MgCu2-type ScAl2, (100) face by DFT (r2SCAN) → WF 3.62 eV
LiThCu4 (F-43m), (100) surface by DFT (r2SCAN) → WF 3.51 eV
orthorhombic Tb2Ni2Zn (Immm), (011) face, ISPIN = 1 by DFT (r2SCAN) → WF 2.92 eV
NiAs-type titanium arsenide, (10-11) face by DFT (r2SCAN) → WF 3.18 eV
monoclinic LaPt2Ge2 (P2_1/c), (302) face by DFT (r2SCAN) → WF 3.96 eV
MoSi2-type Hf2Cu (I4/mmm), (001) face by DFT (r2SCAN) → WF 4.37 eV
tetragonal MnAl2Si (P4_2/mnm), (111) face, ISPIN = 1 by DFT (r2SCAN) → WF 4.40 eV
Zr2TaC2 (C2/c), (010) surface by DFT (r2SCAN) → WF 2.64 eV
tetragonal BaZnBi2 (I4/mmm), (118) face by DFT (r2SCAN) → WF 3.40 eV
cubic platinum (Fm-3m), (331) face by r2SCAN+rVV10 → WF 5.48 eV; vs lab value: work function = 5.12 eV (single crystal, (331) face, field emission)
TiAl3-type Pd3In (I4/mmm), (111) face by DFT (r2SCAN) → WF 4.57 eV
La3SnO2 (I4/mmm), (105) surface by DFT (r2SCAN) → WF 2.29 eV
Mn3Co4Ge (I4/mmm), (114) surface by DFT (r2SCAN) → WF 4.43 eV
HfTi5C3 (C2/m), (001) surface by DFT (r2SCAN) → WF 4.39 eV
cubic vanadium (Im-3m), (211) face by DFT (r2SCAN) → WF 3.94 eV; vs lab value: V (Im-3m): work function = 4.3 eV
V3C (Cmcm), (010) surface by DFT (r2SCAN) → WF 4.28 eV
orthorhombic BaMg2Au3 (Cmcm), (010) face by DFT (r2SCAN) → WF 3.20 eV
tetragonal Tc5Si3 (I4/mcm), (211) face by DFT (PBEsol) → WF 4.78 eV
Fe5CoGa2 (Pbam), (041) surface by DFT (r2SCAN) → WF 4.75 eV
tetragonal SrLaBi (I4/mmm), (001) face by r2SCAN+rVV10 → WF 2.10 eV
trigonal Sc6O (P-31m), (0001) face by r2SCAN+rVV10 → WF 3.87 eV
hexagonal ScBe2 (P6/mmm), (11-22) face by r2SCAN+rVV10 → WF 3.57 eV
orthorhombic Pd5Al2Si (Pbam), (041) face by DFT-LDA → WF 5.15 eV
CaPdSn2 (Cmcm), (010) surface by DFT (r2SCAN) → WF 3.00 eV